Computed values

DFT (r2SCAN) gives NbFrN2 (Fd-3m) an enthalpy of formation of -0.97 eV per atom.
DFT (r2SCAN) predicts that K4IClBr2 (I-4) has a static εr of 3.4.
DFT (PBEsol) gives wurtzite BeS (P63mc) (-1% biaxial strain in the (0001) plane) a strain-induced change in total energy of 2.123 meV/atom and an average in-plane stress (tensile positive) of -2.414 GPa.
DFT (PBEsol) predicts that CuIrSc2 (Immm) has a D(E) averaged from about 0.4 eV below to about 0.4 eV above EF of 0.599 states/eV per atom.
DFT (r2SCAN) gives Na6OSe2 (P-3m1) a hole effective mass (harmonic mean over directions) of 0.774 m0.
DFT (r2SCAN) gives HfAl2O5 (C2/c) an average distance from the Al site to its 6 nearest neighbors of 1.941 angstrom.
PET-MAD-S 1.6 (machine-learned potential) gives LuSc3Hf2C4 (C2) an enthalpy of formation of -0.72 eV per atom.
DFT (PBEsol) gives Cd2Mg2SeTe3 (Fmm2) a K0 of 41 GPa.
DFT (r2SCAN) gives Sc3Al3PNO6 (Cm) a calculated density of 3.551 g/cc, a mean nearest-neighbor separation of 1.974 angstrom, an a of 10.27 angstrom, a unit-cell parameter b of 6.470 angstrom, a lattice parameter c of 6.193 angstrom and a lattice angle β of the conventional cell of 125.8 degrees.
In the lab, unstrained PdTiGe (P-62m) shows a volume of 15.52 Å³/atom (293 K, diffraction). PET-OMat-S (machine-learned potential) predicts that PdTiGe (P-62m) (+1% uniaxial strain along [11-20]) has a V/N of 15.9 Å^3/atom.
DFT (r2SCAN) predicts that BiAgSF2 (Cmcm) has a hole effective mass (harmonic mean over directions) of 1.528 m0.
BEEF-vdW predicts that AgZnBaGe2 (I-4m2) has an enthalpy of formation of -0.36 eV per atom.
DFT (r2SCAN) predicts that RbBrF (I4/mmm) has a static εr of 8.1.
DFT (PBEsol) predicts that Co5Ti (P-62m) has a net magnetization of 0.81 Bohr magnetons per atom.
WC predicts that TaPt2 (I4/mmm) has a D(E) averaged from about 0.4 eV below to about 0.4 eV above EF of 0.402 states/eV per atom.
Experimentally, CuSeO3 (Pnma) at ambient pressure has a saturation moment per atom of 0.14 μB (powder, magnetometry). r2SCAN+D4 predicts that cupric selenite (P-1) (at 6 GPa) (remark: not the ground state) has a net magnetization of 0.20 Bohr magnetons per atom.